| Formula | Symmetry | Case | Theory | Remark | Result | measured |
|---|---|---|---|---|---|---|
| La3YO6 | R-3 | P replacing O (site 1 of 2), 1 in 24 | DD-r2SCANH | doubtful | computed widest gap near the Fermi level 2.659 eV | - |
| K2FeGeTe4 | I-42m | neutral K-site vacancy, 32-atom cell, from the pure elements | MACE-MPA-0 (machine-learned potential) | - | formation energy 1.6 eV | - |
| NbNi3 | Fmmm | - | r2SCAN | - | volume 12 Å³/atom | NbNi3 (Pmmn): volume = 12.44 Å³/atom (diffraction) |
| MgAg5Ga6 | C2/m | neutral Mg-on-Ga antisite (site 2 of 2), 36-atom cell | PBEsol | - | density of states within about 0.4 eV of the Fermi level 0.329 states/eV per atom | - |
| (11-20) SrNiGe2 surface | R-3m | 4.0 Å film | PBEsol | - | density of states within about 0.2 eV of the Fermi level 0.806 states/eV per atom | - |
| Fe2PdMn6 | C2/m | - | PBEsol | not the ground state; doubtful | computed band gap 0.0 eV | - |
| In4Ga4P3As5 | Pm | Si replacing As (site 3 of 5), 1 in 10 | MACE-MPA-0 (machine-learned potential) | - | substitution energy 1.3 eV | - |
| NaAcPo2 | R-3m | (11-20) surface, 7.2 Å film | r2SCAN | - | electron affinity 2.9 eV | - |